According to MS-B86bl, NbC2 (space group P6/mmm) has an electronic DOS in a window of about ±0.2 eV centered on the Fermi energy of 0.439 states/eV per atom and an average Fermi velocity of 8.264 10⁵ m/s.
At the PBEsol level, Mo5Cr (space group C2/m) (+1% uniaxial strain parallel to [010]) shows an electronic DOS in a window of about ±0.2 eV centered on the Fermi energy of 0.658 states/eV per atom, a ΔE vs. the undeformed cell of 1.813 meV/atom and a σ_uniaxial (tensile > 0) of 3.945 GPa.
At the PBEsol level, YRu (space group R-3m) shows a lowest zone-center optical phonon frequency (negative if imaginary) of 130.9 cm⁻¹.
At the rev-vdW-DF2 level, SbSe (space group Imm2) (-3% biaxial strain in the (010) plane) shows a volume per atom of 28 Å³/atom.
At the HSE06 level, Ba2HgAs2 (space group Cmc2_1) ((001) plane strained biaxially by -1.6%) shows a theoretical bandgap energy of 0.6 eV.
According to rev-vdW-DF2, HfTiTa2Si8 (space group P2) has an electronic DOS in a window of about ±0.4 eV centered on the Fermi energy of 0.282 states/eV per atom.
At the PBEsol level, Sc2AuAg (space group Pmma) shows a volume per atom of 20 Å³/atom.
According to HSE06, AlN (space group Fm-3m) (-3% uniaxial strain parallel to [110]) has a volume per atom of 8 Å³/atom. In experiments on unstrained AlN (P63mc), the volume is 10.43 Å³/atom (diffraction).
According to r2SCAN, AgLi2IrH6 (space group P-3m1) has a volume per atom of 11 Å³/atom.
At the HSE06 level, YGaN2 (space group P3m1) (under an applied pressure of 3 GPa) shows a theoretical bandgap energy of 2.1 eV.
At the PBEsol level, Ba2PdLi3Ga4 (space group P-4m2) shows an electronic DOS in a window of about ±0.2 eV centered on the Fermi energy of 0.690 states/eV per atom.
At the PBEsol level, BaSrO2 (space group P-6m2) shows a lattice constant a of 3.635 Å, a lattice constant c of 6.366 Å, a crystallographic density Dx of 5.856 g/cm3, a nearest-neighbor distance averaged over all atoms of 2.613 Å, a shortest bond length from O to its first coordination sphere of 2.592 Å and a d_max from O to its first coordination shell of 2.678 Å.
At the SevenNet-0 (machine-learned potential) level, VWZn (space group P3m1) (+2% (11-20) biaxial strain, out-of-plane dimension fixed) shows a ΔE vs. the undeformed cell of 17.07 meV/atom and a mean in-plane normal stress in the tension-positive convention of 8.956 GPa.
According to LDA, Rh8Li3ZnGe4 (space group I4/mmm) has a theoretical bandgap energy of 0.0 eV.
At the Stillinger-Weber (force field) level, Zn2SSe (space group Cm) (+1% uniaxial strain parallel to [100]) shows a volume per atom of 22 Å³/atom.
According to r²SCAN+D3(BJ), C9H5N (space group P-1) (remark: doubtful) has a conduction-band effective mass of 2.09 m_0.